Calculated properties

| compound | space group | system | theory | remark | result | experiment |
|---|---|---|---|---|---|---|
| PbCuDy | F$\bar{4}$3m | - | DFT-PBEsol | - | magnetic moment 1.6 μB per atom | - |
| orthorhombic CrYO$_3$ | - | +1.6% uniaxial strain parallel to [100] | DFT-PBEsol | not the ground state | hole mass (harmonic mean over directions) 2.225 m_e; largest spin moment on one atom 2.730 μB; energy relative to the unstrained cell 1.854 meV/atom; uniaxial stress, positive in tension 3.647 GPa | unstrained CrYO3 (orthorhombic perovskite, Pnma): ordered moment = 2.45 μB (for Cr, 12 K, neutron powder diffraction) |
| ZrYBa$_2$O$_6$ | C2/m | under 15 GPa | DFT-PBEsol | doubtful: the average over energy may be far from the value at the Fermi level itself, and can even change the other way | density of states within about 0.2 eV of the Fermi level 1.014 states/eV per atom | - |
| WSc$_6$O$_{12}$ | R$\bar{3}$ | +2% uniaxial strain parallel to [1$\bar{1}$00] | MACE-MPA-0 (machine-learned potential) | - | energy relative to the unstrained cell 2.560 meV/atom; uniaxial stress, positive in tension 3.504 GPa | - |
| SrCu$_2$Se$_2$ | P$\bar{3}$m1 | - | DFT-PBEsol | without LO-TO splitting | highest zone-center phonon 190 cm⁻¹ | - |
| PdNa$_2$F$_3$Cl | Amm2 | - | DFT-PBEsol | - | computed smallest direct gap 0.695 eV | - |
| GeC2N4 | Pn-3m | on the lattice of SiC2N4 | DFT-r2SCAN | - | computed smallest direct gap 5.011 eV | - |
| Ga$_2$VZr$_3$C$_2$ | P$\bar{3}$m1 | - | PBEsol+DMFT | - | largest lasting moment of a d shell in the paramagnet 0.345 μB; largest instantaneous moment of a d shell 1.863 μB; mass enhancement of the quasiparticles 1.234 | - |